Simulation summary

With vdW-DF3-opt2, we obtain for Y2Cu2O5 [C2/m, No. 12] a mean density of states in a window of roughly ±0.2 eV centred on EF of 0.294 states/eV per atom.
Calculations on ScPt4Al3 [R-3m] with MACE-MPA-0 (machine-learned potential) yield an elastic stiffness constant C44 of 32.89 GPa, a ν_VRH of 0.389, a longitudinal wave velocity of the polycrystalline aggregate of 4.056 km/s, an aggregate shear-wave velocity VS of 1.726 km/s and a Debye temperature ΘD from the average sound velocity of 231.8 K.
Calculations on Mn2Ga2Se5 [P-3m1, No. 164] with r2SCAN+rVV10 (remark: not the ground state) yield a unit cell dimension a of 3.865 Å, a unit cell dimension c of 16.01 Å, a D_calc of 5.163 g/cm3, an avg. NN distance rNN of 2.471 Å and an average interlayer spacing of 16.01 Å.
With rev-vdW-DF2, we obtain for silicon disulfide [C2/c, No. 15] a cell volume per atom of 24.1 Å³/atom. In experiments on SiS2 (I-42d), the volume is 21.34 Å³/atom (diffraction).
Calculations on LaPtAuGa2(110) surface [P4/nmm, No. 129] (8.7 Å thick film) with PET-OMAD-S (machine-learned potential) yield a surface energy γ of 0.98 J/m^2.
With MACE-MPA-0 (machine-learned potential), we obtain for IrCo3Ni [R3m, No. 160] a G_VRH of 111.8 GPa, a VRH-averaged elastic modulus E of 288.0 GPa, an elastic stiffness constant C11 of 429.8 GPa, an elastic stiffness constant C12 of 171.1 GPa, an elastic stiffness constant C13 of 116.0 GPa and an elastic stiffness constant C33 of 380.9 GPa.
Calculations on VWPd4(101) surface [P4/mmm, No. 123] (10.6 Å thick film) with DFT (LDA) (remark: doubtful: it includes the strain energy of another functional's geometry) yield a surface energy γ of 2.79 J/m^2.
With MVS, we obtain for neutral Cu on the La site (CuLa) in LaCu2InO4 [P-3m1, No. 164] (32-site supercell) a total spin magnetic moment of the cell of 2 μ_B and a maximum site-projected spin moment of 0.797 μ_B.
With DFT (r2SCAN), we obtain for neutral Zn on the Sn site (ZnSn) in Mg3ZnSn2O8 [Imm2, No. 44] (28-site supercell, all Δμ = 0 relative to the elemental phases) a ΔEf of 4.56 eV.
Calculations on a Sn dopant on a Hf site (SnHf) (site 2 of 2) in ordered Hf0.8Zr0.2S2 [P-3m1, No. 164] (1 out of 12) with HSE06+D3(BJ) yield a theoretical maximum bandgap in the neighbourhood of the Fermi energy of 1.241 eV and a theoretical energy gap between occupied and unoccupied states of 1.241 eV.
Calculations on ZnCd5Se3S3 [Pm, No. 6] with PET-MAD-S 1.6 (machine-learned potential) yield a bulk elastic modulus of 56 GPa.
Calculations on In substituting for Mg (site 1 of 3) in CaMg5As4 [P-3m1] (1 in 35) with hybrid DFT (HSE06) yield a theoretical maximum bandgap in the neighbourhood of the Fermi energy of 0.477 eV, a total spin magnetic moment of the cell of 1 μ_B and a maximum site-projected spin moment of 0.279 μ_B.
Calculations on a neutral Se vacancy in YScCSe [P63mc] (32-atom cell) with MS1 yield a mean density of states in a window of roughly ±0.4 eV centred on EF of 0.221 states/eV per atom.
Calculations on TiAu4(100) surface [I4/m, No. 87] (6.5 Å thick film) with DFT-PBEsol yield a mean density of states in a window of roughly ±0.2 eV centred on EF of 0.780 states/eV per atom.
Calculations on MgZrPtPd(110) surface [F-43m, No. 216] (11.4 Å thick film) with DFT (r2SCAN) yield a work function φ of 3.96 eV.
With DFT-PBEsol, we obtain for ordered TaW4.5Mo0.5(10-10) surface [P-3m1, No. 164] (7.8 Å thick film) a work function φ of 4.35 eV.
With r2SCAN+D3(BJ)-ATM, we obtain for Mg2Hf2Pt3(10-11) surface [R-3m, No. 166] (7.8 Å thick film) a work function φ of 3.27 eV.
With DFT-PBEsol, we obtain for a neutral Co vacancy in a sheet of CoPtSe4 (36-atom cell, from the pure elements) a ΔEf of 1.87 eV.
Calculations on a N dopant on an O site (NO) in La2Y2Ge2O [I4/mmm, No. 139] (1 out of 5) with DFT (r2SCAN) yield an energy of substitution of 2.45 eV.
With PET-OMat-S (machine-learned potential), we obtain for a P dopant on a Se site (PSe) (site 3 of 4) in a sheet of PtSSe (1 out of 12) an energy of substitution of 0.67 eV.
With HISS, we obtain for ordered Rb0.5Li0.5Br(100) surface [Immm, No. 71] (8.5 Å thick film) a theoretical Eg^dir of 5.571 eV.
Calculations on Sc4Ni4GaSi3 [P2/m, No. 10] with MS-B86bl yield a theoretical band gap of 0.00 eV.
With PBEsol+DMFT, we obtain for the (110) surface of MnAu2Zn [Fm-3m] (8.9 Å film) a largest long-lived d-shell local moment in the paramagnetic state of 3.897 μ_B and a maximum short-time (τ = 0) d-shell moment of 3.958 μ_B.
Calculations on V5Mn6Ga [C2/m] with BLYP (remark: doubtful) yield a mean density of states in a window of roughly ±0.4 eV centred on EF of 0.757 states/eV per atom, a spin polarisation in the vicinity of the Fermi level of -12.32 % and a maximum site-projected spin moment of 1.709 μ_B.